Task: estimate the PET-OMat-S (machine-learned potential) result for K2As2SnS6 [P-3] (-0.75% [11-20] uniaxial strain).
Answer: volume 26.7 Å³ per atom
When unstrained K2As2SnS6 (P-3) is measured, the volume is 25.59 Å³/atom (293 K, diffraction).

Task: estimate the DFT (PBE) result for Y3TlZnP4 [P-43m] (under biaxial strain of +1.6% in the (001) plane).
Answer: density 3.952 g/cm³, mean distance to the nearest neighbour 2.648 Å, shortest distance from Zn to its first shell of neighbours 2.496 Å, longest distance from Zn to its first shell of neighbours 2.496 Å and strain normal to the (001) plane -1.569 %

Q: What does DFT (PBEsol) give for Li2Sn [Fm-3m]?
A: The density is 3.216 g/cm³, the mean distance to the nearest neighbour is 2.812 Å, the lattice constant a is 6.494 Å and the mean distance from the Li site to its 4 nearest neighbours is 2.812 Å.

Task: estimate the MACE-MPA-0 (machine-learned potential) result for HfTiS4 [P2_1/m].
Answer: volume 19.1 Å³ per atom

Task: estimate the DFT (r2SCAN) result for SiGe [Imm2].
Answer: bulk modulus 78 GPa

Q: What does PET-OMAD-S (machine-learned potential) give for LuCu2Tl [Fm-3m]?
A: The formation energy is -0.14 eV per atom.

Q: What does PBEsol+D3(BJ) give for fluorite-type SiO2 (remark: doubtful: it includes the strain energy of another functional's geometry)?
A: The formation energy is -1.77 eV per atom.
Experiment gives SiO2 (alpha, P3121) a formation enthalpy of -910.94 kJ/mol (298 K).

Q: What does MACE-MPA-0 (machine-learned potential) give for YNbO4 [P2_1] (+2.25% [001] uniaxial strain)?
A: The volume is 12.7 Å³ per atom.
As measured, unstrained YNbO4 (C2/c) has a volume of 12.36 Å³/atom (diffraction).

Task: estimate the PET-OMat-S (machine-learned potential) result for RuCoSi4 [R-3m].
Answer: elastic constant C44 67.80 GPa, Poisson's ratio (Hill average) 0.371, longitudinal speed of sound in a polycrystal 6.377 km/s, transverse speed of sound in a polycrystal 2.884 km/s and elastic Debye temperature 401.3 K

Task: estimate the SCAN result for PbCuH4 [P4/mmm] (on the lattice of PbCdH4).
Answer: density of states within about 0.2 eV of the Fermi level 0.316 states/eV per atom

Task: estimate the PET-OMAD-S (machine-learned potential) result for Li2TaNbO6 [P4/m] (remark: without LO-TO splitting).
Answer: highest zone-center phonon frequency 866 cm⁻¹

Q: What does PET-OMAD-S (machine-learned potential) give for TaWMoP3 [P-6]?
A: The shear modulus (Hill average) is 114.4 GPa, the Young's modulus (Hill average) is 292.1 GPa, the elastic constant C11 is 293.8 GPa, the elastic constant C12 is 132.3 GPa, the elastic constant C13 is 186.9 GPa and the elastic constant C33 is 428.1 GPa.

Q: What does DFT (PBEsol) give for MnCo7 [P4/mmm] (+4.5% [100] uniaxial strain)?
A: The lattice constant c is 6.841 Å, the density is 9.237 g/cm³, the mean distance to the nearest neighbour is 2.406 Å, the shortest distance from Mn to its first shell of neighbours is 2.424 Å, the longest distance from Mn to its first shell of neighbours is 2.500 Å and the mean transverse strain is -1.179 %.

Task: estimate the BLYP result for Al2Te3 [R3] (+1.5% shear deformation between [1-100] and [0001]).
Answer: calculated band gap 0.62 eV
Experimentally, unstrained Al2Te3 (phase not stated) has a band gap of 2.4 eV.

Q: What does DFT (PBEsol) give for CoB [Pnma] (under biaxial strain of -1.5% in the (001) plane)?
A: The energy relative to the unstrained cell is 5.887 meV/atom and the mean in-plane stress, positive in tension is -8.549 GPa.

Q: What does DFT (PBEsol) give for PtTe2 [Pa-3]?
A: The calculated band gap is 0.00 eV.
When PtTe2 (layered 1T, P-3m1) is measured, the band gap is 0.5 eV (monolayer, scanning tunneling spectroscopy).

Q: What does DFT (PBEsol) give for Ni3Co3Sn2 [Pmm2]?
A: The volume is 12.4 Å³ per atom.

Q: What does rev-vdW-DF2 give for InGaAsCl [P3m1]?
A: The calculated band gap is 0.00 eV.

Task: estimate the optB86b-vdW result for Al3N2P [P3m1].
Answer: density of states within about 0.4 eV of the Fermi level 0.073 states/eV per atom

Task: estimate the DFT (r2SCAN) result for Co2PtNiSi4 [Pm].
Answer: volume 12.5 Å³ per atom

Task: estimate the PET-OMAD-S (machine-learned potential) result for 2H delafossite CuInO2 (uniaxial strain ∥ [0001]: +3%, transverse dimensions constant).
Answer: energy relative to the unstrained cell 12.07 meV/atom and uniaxial stress, positive in tension 9.141 GPa

Q: What does DFT (PBE) give for LaBiFe2O6 [R3] (+1% biaxial strain in the (0001) plane)?
A: The net magnetic moment is 0.00 μB per atom.

Task: estimate the DFT (PBEsol) result for LiMnAs [P4/nmm].
Answer: net magnetic moment 0.00 μB per atom

Task: estimate the DFT (PBEsol) result for Tl3GeF7 [P4/mbm].
Answer: volume 17.0 Å³ per atom

Task: estimate the DFT (PBEsol) result for Ru2CoNi [P-6m2].
Answer: resistivity times mean free path, ρλ (in the basal plane) 5.099 10⁻¹⁶ Ω m² and resistivity times mean free path, ρλ (along c) 9.503 10⁻¹⁶ Ω m²

Q: What does DFT (PBEsol) give for Ag5Bi3Sb4 [Pmm2]?
A: The density of states within about 0.4 eV of the Fermi level is 0.404 states/eV per atom.

Q: What does PET-MAD-S 1.6 (machine-learned potential) give for CdSi4 [Fmmm]?
A: The bulk modulus is 76 GPa.

Q: What does DFT-LDA give for InBN2 [P3m1]?
A: The mean electron effective mass is 0.21 electron masses.

Q: What does DFT-LDA give for MgNiPCl [I-4m2]?
A: The density of states within about 0.2 eV of the Fermi level is 0.715 states/eV per atom.

Task: estimate the DFT (PBE) result for InAlO3 [R32] (-1.5% biaxial strain in the (11-20) plane).
Answer: lattice constant a 5.198 Å, lattice constant c 13.56 Å, density 5.883 g/cm³, mean distance to the nearest neighbour 1.970 Å, shortest distance from Al to its first shell of neighbours 1.910 Å and longest distance from Al to its first shell of neighbours 1.993 Å

Q: What does DFT (PBE) give for Mg3Ag4In [R-3m] (+0.5% biaxial strain in the (0001) plane)?
A: The density of states within about 0.2 eV of the Fermi level is 0.254 states/eV per atom.

Task: estimate the DFT (PBEsol) result for Ti2Si3C5 [P3m1] (+1% [0001] uniaxial strain) (remark: without LO-TO splitting).
Answer: highest zone-center phonon frequency 840 cm⁻¹